r²SCAN gives Ba2Ca5Ir3N8 (space group P4mm) a density of 6.07 g/cm³, a cohesive energy of 4.77 eV/atom and a states at Fermi level of 0.43 per eV per atom.

r²SCAN+rVV10 gives BaGdCuSe3 (space group #63) a calculated least direct gap of 1.49 eV.

G₀W₀@r²SCAN gives La3SbSe3 (space group #161) (start: r²SCAN) a least direct gap by G0W0 from r2SCAN of 1.22 eV and an excess of the least direct gap over the band gap by G0W0 from r2SCAN of 0.00 eV.

r²SCAN predicts that CaNiO3 (space group #194) has a magnetic moment of 0.00 μB per atom.

r²SCAN gives defect chalcopyrite cadmium thioaluminate (space group #82) an electronic permittivity by r2SCAN of 4.71.

Experimentally, EuIrAl4Si2 (P4/mmm) has a saturation moment per atom of 0.875 μB (tetragonal ordered KCu4S3-type, single crystal, 2 K, isothermal magnetization). r²SCAN predicts that EuIrAl4Si2 (space group #123) has a largest atomic moment of 6.78 μB, a magnetisation of 0.00 T, a size of the spin polarisation at Fermi level of 0.0 % and a lead of parallel spins over the best other order of -1 meV per magnetic atom.

HSE06 gives LiCoN (space group #14) a calculated band gap of 1.34 eV.

r²SCAN predicts that NbP2O7 (space group P-1) has a calculated least direct gap of 0.45 eV.

r²SCAN gives Mn2CoGe2 (space group Pmma) a density of 7.29 g/cm³, an energy above competing phases of 34 meV/atom, a cohesive energy of 3.96 eV/atom and a states at Fermi level of 0.42 per eV per atom.

r²SCAN predicts that IrF7 (space group Aea2) has a formation energy of -1.36 eV per atom.

r²SCAN+D4 predicts that ordered Se3Br1.5Cl0.5 (space group #1) has a calculated band gap of 1.64 eV.

r²SCAN gives IrAu3Zn4 (space group #25) a formation energy of -0.22 eV per atom.

HSE06 gives BaCr2Se2 (space group #139) a calculated band gap of 0.64 eV.

r²SCAN+U predicts that V2O3F (space group #38) has a magnetic moment of 0.50 μB per atom.

an independent-particle absorption spectrum (r²SCAN+U, shifted to HSE06's gap) predicts that Pb2ZrVO6 (space group #107) (gap: HSE06, wavelength: 589, thickness: 500) has a Abbe number of 25.5.

PBEsol predicts that La4P3 (space group #220) has a magnetic moment of 0.00 μB per atom.

HSE06 predicts that zinc phosphorus triselenide (Zn2P2Se6) (space group #2) has a calculated band gap of 2.66 eV.

r²SCAN+U gives KNiFeF6 (space group #47) a volume of 13.7 Å³ per atom.

PBE predicts that RbCu3S2 (space group P-3m1) has a volume of 26.4 Å³ per atom.

PBE predicts that copper diselenite (CuSe2O5) (space group #15) has a density of 3.87 g/cm³, an energy above competing phases of -24 meV/atom and a cohesive energy of 3.74 eV/atom.

r²SCAN+U predicts that K2U2O7 (space group Amm2) (no spin) has a density of 5.80 g/cm³.

DD-r²SCANH gives potassium cyanate (KOCN) (space group #99) an excess of the least direct gap over the band gap by DD-r2SCANH of 0.14 eV.

optB86b-vdW gives PdIn4Br4 (space group #215) (remark: the crystal is unstable) an energy to give off solid Br of -3.25 eV per Br atom.

r²SCAN predicts that ZrPtSi (space group #62) has a density of 10.64 g/cm³, an energy above competing phases of -119 meV/atom, a cohesive energy of 6.58 eV/atom and a states at Fermi level of 0.09 per eV per atom.